Simulation summary

V2O5 in C2/m; HSE06; calculated direct gap Eg^dir: 3.31 eV; vs experimental value: V2O5 (Pmmn): smallest direct gap = 2.3 eV (powder, diffuse reflectance)
(NH4)2Rb3Al4TaF22 in P1; HSE06; calculated direct gap Eg^dir: 6.39 eV; D_calc: 3.28 g/cc; energy relative to competing phases: 22 meV atom⁻¹
Ba3WO6 in P21/c; HSE06; calculated direct gap Eg^dir: 4.40 eV; bandgap calculated with spin–orbit coupling (SOC): 4.24 eV
phenacite-type germanium(IV) nitride; HSE06; calculated direct gap Eg^dir: 3.70 eV
α-potassium aluminum hydride; r2SCAN; calculated direct gap Eg^dir: 5.55 eV
γ-Na2Ti3Cl8, ISPIN = 1; r2SCANh; calculated direct gap Eg^dir: 1.41 eV; D_calc: 2.82 g/cc
delafossite AgRhO2; r2SCAN; calculated direct gap Eg^dir: 1.11 eV
KNaBa2CrRu2TaO12 in Cmme; HSE06; calculated direct gap Eg^dir: 0.44 eV
AuIn2GaO5 in P-6m2; r2SCAN; calculated direct gap Eg^dir: 1.39 eV
CaBe2As2 in P-3m1; HSE06; calculated direct gap Eg^dir: 2.10 eV
rutile-type ferrous fluoride; r2SCAN+U; calculated direct gap Eg^dir: 3.10 eV
PbMnZrO5 in R3; r2SCAN+U+rVV10; calculated direct gap Eg^dir: 1.54 eV